DFT results

At the DFT-r2SCAN level, a neutral Hg vacancy (next to 4 Te) in Cd3Hg3SeTe5 in P1 (24-site supercell, all Δμ = 0 relative to the elemental phases) shows a defect formation energy of 1.78 eV.

At the DFT (LDA) level, BeHfSi(11-20) surface in P63/mmc (film 7.4 angstroms in thickness) (remark: doubtful: it includes the strain energy of another functional's geometry) shows a surface energy σ of 2.62 J/m2.

According to PBEsol+SOC, AsMn2(110) surface in F-43m (film 5.8 angstroms in thickness) (remark: doubtful: the run may have ended in a false, metastable or unconverged electronic or spin state) has a total magnetic moment per atom of 0.56 μB/atom.

According to DFT-PBEsol, NiSc3Zn2 in P2/m has an electronic density of states near the Fermi level (within about 0.4 eV) of 0.748 states/eV per atom, a Voigt–Reuss–Hill shear modulus of 43.37 GPa, a Hill Young's modulus EH of 112.7 GPa, a Poisson's ratio from the Hill-averaged bulk and shear moduli of 0.299, a longitudinal sound velocity vl (polycrystalline) of 5.350 km/s and a transverse elastic wave velocity in the polycrystal of 2.865 km/s.

According to DFT-PBEsol, Al4Sb3P in P-43m has a Δn (ne − no) of 0.000.

According to PET-OMAD-S (machine-learned potential), a neutral Ru vacancy (next to 6 Al, 2 Nb and 6 Ru) in Al5NbNiRu5 in I-4m2 (24-site supercell, all Δμ = 0 relative to the elemental phases) has a defect formation energy of 1.98 eV.

At the DFT-PBEsol level, Ti replacing vanadium in Ru2SiV in P4/mmm (1-in-8 replacement) (remark: doubtful) shows a lattice parameter along the a axis of 4.148 Å, a lattice constant c of 2.955 Å, an avg. dopant–NN distance (8 neighbors) of 2.557 Å and a ΔV_atom/V_atom of 0.491 %.

At the DFT-r2SCAN level, Co replacing Ge in Ge2Ta in P3212 (1-in-18 replacement) shows a lattice parameter along the a axis of 4.941 Å, a lattice constant c of 6.770 Å, an avg. dopant–NN distance (10 neighbors) of 2.722 Å and a ΔV_atom/V_atom of -0.773 %.

According to r²SCAN+SOC, a neutral Ag-on-In antisite in YScAgIn in F-43m (32-atom cell, from the pure elements) has a defect formation energy of 0.78 eV.

At the DFT-HSE06 level, the (100) surface of Sc6RuCo in I4/mmm (4.4 Å film) shows a total magnetic moment per atom of 0.26 μB/atom.

At the DFT-HSE06 level, the (110) surface of stishovite (O2Si) (film 8.9 angstroms in thickness) shows a calculated band gap Eg of 5.63 eV. As measured, bulk O2Si (P42/mnm) has an optical gap of 8.75 eV (single crystal, 290 K, optical absorption threshold).

At the DFT-r2SCAN level, a neutral Nb-on-Al antisite in Nb2RhAl3 in P63/mmc (36-atom cell) shows an average displacement of first-nearest-neighbor atoms away from the defect site of 0.021 Å and a max. displacement of host atoms of 0.074 Å.

According to DFT (LDA), C3Nb3TaW2 in P3m1 has an electronic density of states near the Fermi level (within about 0.4 eV) of 0.399 states/eV per atom.

According to N12-SX, a freestanding sheet of S8Sn3Ti in P2/m (1 layer thick) has an E_vac − E_VBM of 7.02 eV.

At the DFT-r2SCAN level, FPrS(100) surface in P4/nmm (film 3.9 angstroms in thickness) (remark: doubtful: it includes the strain energy of another functional's geometry) shows a surface energy σ of 0.61 J/m2.

According to PET-OMat-S (machine-learned potential), a neutral Ni vacancy in Al3IrNiRh in P3m1 (36-site supercell, all Δμ = 0 relative to the elemental phases) has a defect formation energy of 0.81 eV.